DFT results

Sr2Mn6O13 (strontium manganese oxide) [C2/m] by r2SCAN meta-GGA => max. atomic spin moment m_s 3.270 Bohr magnetons
LaCrSb3 (lanthanum chromium antimonide) [Pbcm] by DFT (PBE) => max. atomic spin moment m_s 2.570 Bohr magnetons [observed: ordered moment = 1.91 μB (single crystal, for Cr, 10 K, neutron diffraction)]
MnHfO3 (manganese hafnium oxide) [R3c] by DFT (PBE) (remark: not the ground state) => max. atomic spin moment m_s 4.324 Bohr magnetons
MoCrSi2 (molybdenum chromium silicide) [P21] by DFT (PBEsol) (remark: doubtful) => max. atomic spin moment m_s 0.288 Bohr magnetons